Formula, Symmetry, System, expt., Theory, Remark, Result
Rb2Cs2Se3S3, "Cm, monoclinic", -, -, PET-MAD-S 1.6 (machine-learned potential), -, E_f -1.00 eV/atom
rutile-type IrO2, -, "tin substitutional on iridium (SnIr), 1 of 8 replaced", -, GGA-PBE, doubtful: it includes the strain energy of another functional's geometry, energy of substitution -1.02 eV
Cd2HgS2Se, "P3m1, trigonal", "aluminum substitutional on mercury (AlHg), 1 of 4 replaced", -, PET-OMat-S+D3(BJ) (machine-learned potential), -, energy of substitution -1.52 eV
ordered Sn0.5Si0.5O2, "Cmmm, orthorhombic", "(010) face, slab thickness = 6.4 Å", -, HSE06@PBE, -, electron affinity 5.37 eV
graphite (C), "P63/mmc, hexagonal", "2D form, 1-layer slab", "C (graphene, P63/mmc): work function 4.6 eV (monolayer)", rev-vdW-DF2, doubtful, WF 4.39 eV
TiSSe, "P3m1, trigonal", "2D form, 3 layers thick", -, PBE+D3(BJ), -, average DOS within approximately ±0.2 eV of the Fermi level 0.233 states/eV per atom
TaAs, -, "thin film exposing the (100) face, thickness ≈ 9 Å, Si substituted for the outermost As", -, RPBE, -, average DOS within approximately ±0.2 eV of the Fermi level 0.679 states/eV per atom
AlInGaPSb2, "P21, monoclinic", "neutral gallium monovacancy (VGa), supercell of 24 atoms", -, rSCAN, -, computed largest E_g near the Fermi energy 0.378 eV; computed energy of the lowest unoccupied state relative to the highest occupied state 0.000 eV
W3Mo3B2P2, Amm2, -, -, PET-OMAD-S (machine-learned potential), -, cell volume per atom 12.6 Å³/atom
AlInGa2As4, "Pm, monoclinic", -, -, GGA-PBEsol, -, ρ 5.018 g/cc; average nearest-neighbour interatomic distance 2.470 angstrom; lattice constant a 6.711 angstrom; b-axis length 4.070 angstrom; c lattice constant 7.039 angstrom; conventional-cell β 90.05 deg
Al2In2Sb3N, "Cmm2, orthorhombic", -, -, MACE-MPA-0 (machine-learned potential), doubtful: it relaxed to a cell whose proportions differ from the given one's by over 8%, B_0 54 GPa
fcc La, -, "(001) face, slab thickness = 12.8 Å", -, GGA-PBEsol, -, surface energy γ 0.82 J/m²
Co3S4, "I41/amd, tetragonal", "neutral oxygen in an interstitial position (O_i), supercell of 28 atoms", -, GGA-PBEsol, -, average DOS within approximately ±0.4 eV of the Fermi level 0.570 states/eV per atom
Ga5AlN3P3, P3m1, "neutral Ga-on-Al antisite, 48-atom cell, from the pure elements", -, MACE-MPA-0+D3(BJ) (machine-learned potential), -, ΔE_f 1.56 eV
ZrO2, -, "(100) film, about 8 Å thick, with Se for the outermost O", -, GGA-PBEsol, -, average nearest-neighbour interatomic distance 2.332 angstrom; geometric thickness (center to center of the outermost atoms) 7.797 angstrom; separation between a replacement atom and the closest atom in the rest of the thin film 2.879 angstrom
HfTiSi2, Pmc21, "(010) surface, 10.3 Å film", -, GGA-PBE, -, average DOS within approximately ±0.2 eV of the Fermi level 0.705 states/eV per atom